{"formula": "CuCNS", "sg": "P63mc", "case": "+3.6% shear strain between [0001] and [1-100]", "xc": "DD-r2SCANH", "calculated energy gap [eV]": 3.83, "expt.": "unstrained CuCNS (P63mc): band gap 3.6 eV"}
{"formula": "ordered HgSe0.25Te0.75", "sg": "R3m, rhombohedral", "xc": "HSE06 hybrid DFT", "calculated energy gap [eV]": 0.00}
{"formula": "InBiS3", "sg": "Cmc2_1, orthorhombic", "xc": "r2SCAN+D3(BJ)-ATM+SOC", "calculated energy gap [eV]": 1.37, "expt.": "InBiS3 (Pnma): band gap 1.3 eV (film, 500 nm, optical absorption)"}
{"formula": "Nb2TiCN2", "sg": "I4mm, tetragonal", "xc": "HSE06 hybrid DFT", "calculated energy gap [eV]": 0.00}
{"formula": "KHI2", "sg": "I4/mcm, tetragonal", "case": "-1.5% biaxial strain in the (001) plane", "xc": "WC", "calculated energy gap [eV]": 3.75}
{"formula": "rock-salt gallium nitride", "sg": "Fm-3m, cubic", "case": "-3% biaxial strain in the (111) plane", "xc": "DSH", "calculated energy gap [eV]": 2.72, "expt.": "unstrained GaN (wurtzite, P63mc): band gap 3.39 eV (298 K)"}
{"formula": "Ag2GdSi2", "sg": "I4/mmm, tetragonal", "xc": "HSE06 hybrid DFT", "calculated energy gap [eV]": 0.00}
{"formula": "ordered Hg0.25Cd0.75Te", "sg": "Amm2, orthorhombic", "xc": "HSE06 hybrid DFT", "calculated energy gap [eV]": 0.97, "expt.": "Hg0.25Cd0.75Te (alloy, F-43m): optical gap 1.15 eV (film, electrodeposited as x = 0.72, annealed at 300 C with Hg loss, optical absorption)"}
{"formula": "Ti2BaCaO6", "sg": "Amm2, orthorhombic", "xc": "LC-ωPBE", "calculated energy gap [eV]": 8.94}
{"formula": "Al5In2As4P3", "sg": "R3m, rhombohedral", "case": "-0.5% biaxial strain in the (0001) plane", "xc": "PBE0+SOC", "calculated energy gap [eV]": 2.06}
{"formula": "MgCdSe2", "sg": "P21/m", "xc": "DFT (PBEsol)", "calculated energy gap [eV]": 0.89}
{"formula": "Ga3AgBa", "sg": "I4mm, tetragonal", "xc": "optB88-vdW", "calculated energy gap [eV]": 0.00}
{"formula": "Ba2F5", "sg": "Ibam", "xc": "r2SCAN+SOC", "calculated energy gap [eV]": 0.00}
{"formula": "Al3BAs4", "sg": "Amm2, orthorhombic", "xc": "HSE12s", "calculated energy gap [eV]": 1.19}
{"formula": "Zn2YSi2", "sg": "C2/m, monoclinic", "xc": "HSE06 hybrid DFT", "calculated energy gap [eV]": 0.00}
{"formula": "ScAlN2", "sg": "P-4m2", "xc": "TASK", "calculated energy gap [eV]": 3.13}
{"formula": "W5Ag", "sg": "Cmmm", "xc": "BLYP", "calculated energy gap [eV]": 0.00}
{"formula": "B3 beryllium sulfide", "case": "-1% biaxial strain in the (110) plane", "xc": "DFT (PBEsol)", "calculated energy gap [eV]": 2.78, "expt.": "unstrained BeS (F-43m): band gap 5.5 eV"}
{"formula": "Pb2CdS2Te", "sg": "Cm", "xc": "HSE06 hybrid DFT", "calculated energy gap [eV]": 0.96}
{"formula": "AlB2-type MgB2", "sg": "P6/mmm", "case": "+3% uniaxial strain along [11-20]", "xc": "r2SCAN meta-GGA", "calculated energy gap [eV]": 0.00, "expt.": "unstrained MgB2 (P6/mmm): band gap 0 eV (a metal, no gap)"}
{"formula": "TaAg3S3Te", "sg": "R3m, rhombohedral", "xc": "HSE06 hybrid DFT", "calculated energy gap [eV]": 2.56}
{"formula": "RbTaF6 (rubidium hexafluorotantalate)", "sg": "Fm-3m, cubic", "case": "+1% uniaxial strain along [001]", "xc": "HISS", "calculated energy gap [eV]": 9.88}
{"formula": "AlGa3PAs3", "sg": "Pmm2, orthorhombic", "xc": "HSE06 hybrid DFT", "calculated energy gap [eV]": 1.90}
{"formula": "ordered Pd5Mg0.5Zn0.5", "sg": "C2/m, monoclinic", "xc": "HISS", "calculated energy gap [eV]": 0.00}